KNiAlF6 [Imma] / r2SCAN+U / heat of formation: -3.2 eV/atom
Si3O4F4 [I-42d] / r2SCAN meta-GGA / heat of formation: -3.2 eV/atom
K₂ScIO₆ [Fm3̄m] / DFT (PBE) / heat of formation: -1.6 eV/atom
YScCu2In [P42/mnm] / r2SCAN meta-GGA / heat of formation: -0.4 eV/atom
ScNiSi [P6₃mc] / r2SCAN meta-GGA / heat of formation: -0.8 eV/atom
K₃GdAs₂S₈ [C2/c] / r2SCAN+rVV10 / heat of formation: -1.1 eV/atom
Cs₃GdI₂Cl₄ [C2/c] / DFT (PBE) / heat of formation: -2.0 eV/atom
LaSb2 [C2/m] / r2SCAN meta-GGA / heat of formation: -1.0 eV/atom; vs observed: LaSb2 (Cmce): formation enthalpy -276 kJ/mol (300 K, direct-reaction isoperibol calorimetry)
zeta-V₂O₅ [C2/m] / r2SCAN+U / heat of formation: -2.3 eV/atom; vs observed: V2O5 (Pmmn): formation enthalpy -1552 kJ/mol (298 K)
TlGaO2 [Ima2] / r2SCAN meta-GGA / heat of formation: -1.6 eV/atom
YTeI [Pmmn] / rev-vdW-DF2 / heat of formation: -1.4 eV/atom
Li₂CoSi₃ [P6̄m2] / r2SCAN meta-GGA / heat of formation: -0.2 eV/atom